DFT-r2SCAN predicts that AuTlF4 [Immm] has a volume of 16.8 Å³ per atom.

DFT-PBE predicts that GaLaSb2 [C222_1] has a volume of 28.2 Å³ per atom.

HSEsol gives Li2SrAs2 [P21/m] a volume of 19.9 Å³ per atom.

DFT-r2SCAN predicts that Fe2SiSe4 [I-42m] has a volume of 26.1 Å³ per atom.

DFT-PBE gives ZnFe [P4/mmm] a volume of 12.7 Å³ per atom.

r²SCANh gives CdS2O6 [R-3] a volume of 14.4 Å³ per atom.

DFT-r2SCAN predicts that PbSr3O4 [Pm-3m] has a volume of 17.3 Å³ per atom.

Experimentally, FeBaO3 (R3m) has a volume of 13.08 Å³/atom (293 K, diffraction). r²SCAN+rVV10 predicts that cubic FeBaO3 [Pm-3m] has a volume of 12.1 Å³ per atom.

r²SCAN+rVV10 gives CsSnBi [Imm2] a volume of 49.7 Å³ per atom.

DFT-r2SCAN gives NiFeSi2 [P2_1] a volume of 10.8 Å³ per atom.

DFT-PBE predicts that ZnNaAs [P4/nmm] has a volume of 20.9 Å³ per atom.

DFT-r2SCAN gives Cu3Mn3GeAs2 [P-62m] a volume of 14.8 Å³ per atom.

Experiment gives CoNa2GeO4 (Pc) a volume of 13.38 Å³/atom (diffraction). r²SCAN+U gives CoNa2GeO4 [P2/c] a volume of 10.3 Å³ per atom.

r²SCAN+U gives Ga2Mn5O8 [I-4] a volume of 13.3 Å³ per atom.

DFT-r2SCAN gives CoTlLiS2 [I-4m2] a volume of 20.0 Å³ per atom.

DFT-r2SCAN predicts that Be6Nb2VN9 [Cm] has a volume of 9.2 Å³ per atom.